First-principles data

Task: estimate the r2SCAN+SOC result for rhombohedral Ru₄Ti₃Mg in R3̄m (+1% (0001) biaxial strain).
Answer: mean density of states in a window of roughly ±0.2 eV centred on EF 0.621 states/eV per atom, energy relative to the unstrained structure 2.528 meV per atom and average in-plane stress (tensile positive) 2.916 GPa

Q: What does r2SCAN+SOC give for orthorhombic PdO₂F in C222₁ (-3% (010) biaxial strain)?
A: The mean density of states in a window of roughly ±0.2 eV centred on EF is 0.455 states/eV per atom, the energy relative to the unstrained structure is 11.17 meV per atom and the average in-plane stress (tensile positive) is -5.496 GPa.

Task: estimate the DFT-LDA result for Mn3Si in Pm-3m (on the lattice of Mn3Ge).
Answer: mean density of states in a window of roughly ±0.2 eV centred on EF 1.111 states/eV per atom, average electron speed at the Fermi level 2.074 10⁵ m/s, spin polarization ratio near the Fermi energy 58.44 % and maximum site-projected spin moment 1.485 μ_B
In the lab, unstrained Mn3Si (Fm-3m) shows an ordered moment of 0.19 μB (single crystal, for Mn, single-crystal neutron diffraction).

Task: estimate the DFT-LDA result for monoclinic Mn₃AgNi in Cm.
Answer: mean density of states in a window of roughly ±0.2 eV centred on EF 0.987 states/eV per atom, spin polarization ratio near the Fermi energy -1.00 % and maximum site-projected spin moment 3.318 μ_B

Task: estimate the GGA-PBEsol result for orthorhombic Sn₅C₄O in Immm (+1.5% (001) biaxial strain).
Answer: mean density of states in a window of roughly ±0.2 eV centred on EF 0.156 states/eV per atom, energy relative to the unstrained structure 6.114 meV per atom and average in-plane stress (tensile positive) 4.596 GPa

Task: estimate the r²SCAN result for trigonal AuCu₂Te₆ in P3̄1m.
Answer: mean density of states in a window of roughly ±0.2 eV centred on EF 0.490 states/eV per atom

Task: estimate the GGA-PBEsol result for tetragonal NiPt₂Fe in P4/mmm (+1.5% biaxial strain parallel to (001), zero out-of-plane strain).
Answer: mean density of states in a window of roughly ±0.2 eV centred on EF 0.880 states/eV per atom, average electron speed at the Fermi level 3.226 10⁵ m/s, spin polarization ratio near the Fermi energy -56.10 %, maximum site-projected spin moment 3.214 μ_B, energy relative to the unstrained structure 9.916 meV per atom and average in-plane stress (tensile positive) 7.643 GPa

Q: What does GGA-PBEsol give for monoclinic Zn₄CuAg in C2/m (-3% (100) biaxial strain)?
A: The mean density of states in a window of roughly ±0.2 eV centred on EF is 0.213 states/eV per atom and the average in-plane stress (tensile positive) is -4.228 GPa.

Q: What does rev-vdW-DF2 give for tetragonal Al₈Ir in I4/mmm?
A: The mean density of states in a window of roughly ±0.2 eV centred on EF is 0.437 states/eV per atom.

Task: estimate the DFT-LDA result for tetragonal SnLa₃N₂ in I4/mmm.
Answer: mean density of states in a window of roughly ±0.2 eV centred on EF 0.602 states/eV per atom

Task: estimate the rev-vdW-DF2 result for SnTaSe4 in C2/m.
Answer: mean density of states in a window of roughly ±0.2 eV centred on EF 0.387 states/eV per atom

Q: What does GGA-PBEsol give for orthorhombic AlIr₂Sc₂ in Immm?
A: The mean density of states in a window of roughly ±0.2 eV centred on EF is 0.516 states/eV per atom, the Voigt–Reuss–Hill shear modulus is 49.04 GPa, the E_VRH is 133.0 GPa, the Poisson's ratio νH in the Hill approximation is 0.356, the longitudinal sound speed in the polycrystalline material is 4.790 km s⁻¹ and the transverse acoustic velocity vT in polycrystalline form is 2.263 km s⁻¹.

Q: What does GGA-PBEsol give for tetragonal Pd₃Y₂Zn in P4/mmm (-1% (001) biaxial strain) (remark: doubtful: the k-mesh, or the interpolation on it, may be too coarse)?
A: The mean density of states in a window of roughly ±0.2 eV centred on EF is 0.503 states/eV per atom, the energy relative to the unstrained structure is 2.296 meV per atom and the average in-plane stress (tensile positive) is -1.163 GPa.

Task: estimate the HISS result for tetragonal Ru₃Hf₅ in P4/mmm.
Answer: mean density of states in a window of roughly ±0.2 eV centred on EF 0.481 states/eV per atom, Voigt–Reuss–Hill shear modulus 106.7 GPa, E_VRH 267.0 GPa, elastic constant C11 377.8 GPa, elastic constant C12 75.11 GPa and elastic constant C13 100.8 GPa

Task: estimate the GGA-PBEsol result for trigonal Cu₂UP₂ in P3̄m1 (+0.75% (101̄0) biaxial strain) (remark: doubtful).
Answer: mean density of states in a window of roughly ±0.2 eV centred on EF 0.864 states/eV per atom, maximum site-projected spin moment 1.725 μ_B and energy relative to the unstrained structure 1.390 meV per atom
When unstrained Cu2UP2 (P-3m1) is measured, the ordered moment is 2 μB (for U).

Task: estimate the DFT-LDA result for tetragonal Y₃Si₂C₂ in I4/mmm (lattice fixed to that of U₃Si₂C₂).
Answer: mean density of states in a window of roughly ±0.2 eV centred on EF 0.511 states/eV per atom

Task: estimate the DFT-LDA result for BeFe2Si in P4/mmm.
Answer: mean density of states in a window of roughly ±0.2 eV centred on EF 1.012 states/eV per atom, average electron speed at the Fermi level 3.088 10⁵ m/s, spin polarization ratio near the Fermi energy -23.72 % and maximum site-projected spin moment 0.422 μ_B

Q: What does vdW-DF-C09 give for orthorhombic Al₄Co₂TaTi in Pmm2?
A: The mean density of states in a window of roughly ±0.2 eV centred on EF is 0.395 states/eV per atom.

Task: estimate the SCAN result for tetragonal ordered LaAs₀.₈Sb₀.₂ in I4/mmm (+1.5% biaxial strain parallel to (001), zero out-of-plane strain).
Answer: mean density of states in a window of roughly ±0.2 eV centred on EF 0.051 states/eV per atom

Q: What does GGA-PBEsol give for tetragonal GaAg₂Au₂ in P4/mbm (-1% [110] uniaxial strain)?
A: The mean density of states in a window of roughly ±0.2 eV centred on EF is 0.319 states/eV per atom and the σ_uniaxial (tensile > 0) is -1.043 GPa.

Q: What does vdW-DF-C09 give for orthorhombic AgTeS₂ in Pmn2₁ (under 2 GPa)?
A: The mean density of states in a window of roughly ±0.2 eV centred on EF is 0.232 states/eV per atom.

Task: estimate the GGA-PBEsol result for rhombohedral V₂Ti₅ in R3̄m.
Answer: mean density of states in a window of roughly ±0.2 eV centred on EF 1.589 states/eV per atom

Q: What does GGA-PBEsol give for cubic IrGaV₆ in Pm3̄?
A: The mean density of states in a window of roughly ±0.2 eV centred on EF is 0.976 states/eV per atom.

Q: What does r²SCAN give for CoGa2Al6 in P-62m?
A: The mean density of states in a window of roughly ±0.2 eV centred on EF is 0.289 states/eV per atom.